Calculated properties

GW (G0W0@HSE06) predicts that PbZn3Se2Te2 [Amm2] has a calculated band gap of 1.97 eV.
MS1 gives SrRb$_2$Se$_2$O$_8$ [R$\bar{3}$m] (remark: doubtful) a harmonic average of the effective mass of holes over crystal directions of 6.518 m₀.
HSE06 hybrid DFT gives AgPt$_2$V [P4/mmm] a near-Fermi-level density of states (DOS, window half-width ≈ 0.2 eV) of 0.541 states/eV per atom, a mean magnitude of the group velocity on the Fermi surface of 5.999 10⁵ m/s, a VRH shear modulus G of 76.50 GPa, a modulus of elasticity (Hill average) of 202.7 GPa, a stiffness matrix element C11 of 375.7 GPa and a stiffness matrix element C12 of 100.2 GPa.
HSE06 hybrid DFT gives Ga3P2As [P3m1] (-1.5% biaxial strain in the (0001) plane) a calculated band gap of 1.93 eV.
r2SCAN meta-GGA predicts that Ta5Ru [C2/m] has a volume of 17.1 A^3/atom.
PET-OMat-S (machine-learned potential) gives Bi$_2$FeBa$_3$O$_9$ [P$\bar{3}$m1] (under 6 GPa pressure) a lowest Γ-point phonon frequency excluding acoustic modes (imaginary reported as negative) of 54.07 cm⁻¹.
GW (G0W0@r²SCAN) gives Ge$_2$Sn$_3$S$_4$Se$_6$ [P3m1] a calculated smallest valence-to-conduction band gap at the same k-point of 1.179 eV.
AM05 predicts that Na3Ba2CaP2Sb [Amm2] has a calculated smallest valence-to-conduction band gap at the same k-point of 0.942 eV.
DFT (PBEsol) gives Al$_2$GaInO$_6$ [R$\bar{3}$] (-1% [0001] uniaxial strain) a strain energy per atom of 0.841 meV per atom and a uniaxial tensile stress (negative in compression) of -2.551 GPa.
r2SCAN meta-GGA predicts that MgCaC$_4$ [Cmmm] has a volume of 15.1 A^3/atom.
r²SCAN+D3(BJ)-ATM predicts that CsIrTe2 [R-3m] (+2.25% uniaxial strain along [0001]) has a lowest Γ-point phonon frequency excluding acoustic modes (imaginary reported as negative) of 47.83 cm⁻¹.
r²SCAN+D3(BJ) gives gamma-GaSe [R3m] ([11$\bar{2}$0] axis strained by +1.6%, remaining dimensions unchanged) a calculated band gap of 1.29 eV. Experiment gives unstrained GaSe (R3m) a band gap of 2.0 eV.